crystal; symmetry; system; measured; theory; remark; top optical phonon [cm⁻¹]
Ga2O3; Pbcn; -; Ga2O3 (beta, monoclinic, C2/m): highest zone-centre phonon 767.3 cm⁻¹ (293 K, polarized micro-Raman); r2SCAN meta-GGA; without LO-TO splitting; 736
La4Ru4Si3Ge; I4mm; -; -; r2SCAN meta-GGA; without LO-TO splitting; 353
Nb-Pt-Au compound Nb2PtAu; I4/mmm, #139; -; -; DFT (PBEsol); without LO-TO splitting; 227
MgGa4O7; C2/c; -; -; r2SCAN meta-GGA; without LO-TO splitting; 798
hafnium zirconium platinum nitride HfZrPtN; P-6m2, #187; -; -; DFT (PBEsol); without LO-TO splitting; 510
Ti-Ta compound TiTa4; R-3m, #166; -; -; HISS; without LO-TO splitting; 185
W-Ni-Al compound W2NiAl3; R-3m, #166; -; -; DFT (PBEsol); without LO-TO splitting; 602
copper nickel boride CuNi5B6; Cm, #8; -; -; r2SCAN meta-GGA; without LO-TO splitting; 781
chalcostibite CuS2Sb; -; -1% biaxial strain in the (001) plane; CuS2Sb (chalcostibite, Pnma): highest zone-centre phonon 335 cm⁻¹ (film, Raman); r2SCAN meta-GGA; without LO-TO splitting; 346
tetrarooseveltite (AsBiO4); -; -; -; DFT (PBEsol); without LO-TO splitting; 780
Zr-Ag-Au-In compound Zr8AgAuIn2; C2/m, #12; +2% biaxial strain in the (001) plane; -; r2SCAN meta-GGA; without LO-TO splitting; 209
Zr2Nb2CO3; Cmmm; -; -; DFT (PBEsol); without LO-TO splitting; 669
MgWS4; P2/c; -4.5% biaxial strain in the (100) plane, other dimensions held; -; DFT (PBEsol); without LO-TO splitting; 483
Be2P4PbSi; I-4, #82; -; -; PET-OMat-S (machine-learned potential); without LO-TO splitting; 598
Au2KSbSe4; I-42m, #121; on the lattice of KAg2SbSe4; -; PET-OMat-S (machine-learned potential); without LO-TO splitting; 191
L12 FePt3; -; +1.6% biaxial strain in the (001) plane, other dimensions held; -; HSE06 hybrid DFT; "not the ground state; without LO-TO splitting"; 176
Co-In-Al compound Co3InAl2; P4/mmm, #123; -; -; r2SCAN meta-GGA; without LO-TO splitting; 405
strontium tin sulfide SrSnS3; R-3c, #167; on the lattice of BaSnS3; -; HSE06 hybrid DFT; without LO-TO splitting; 327
La-Pt-Al compound LaPt4Al3; R-3m, #166; +2.25% biaxial strain in the (11-20) plane, other dimensions held; -; HSE06 hybrid DFT; without LO-TO splitting; 343
CsH2P; Imm2, #44; -; -; DFT (PBEsol); without LO-TO splitting; 2257
hafnium titanium telluride Hf2TiTe6; P-3m1, #164; -; -; rVV10; without LO-TO splitting; 233
mercury tin sulfide HgSn4S5; R-3m, #166; -; -; DFT (PBEsol); "doubtful: differences from other cells or methods may come from unequal k-meshes, smearings or other settings; without LO-TO splitting"; 224
Au-Ag compound Au5Ag; Cmmm, #65; +1% uniaxial strain along [010]; -; DFT (PBEsol); without LO-TO splitting; 158
C3IN; P2_1/m, #11; at 3 GPa; -; rVV10; without LO-TO splitting; 2239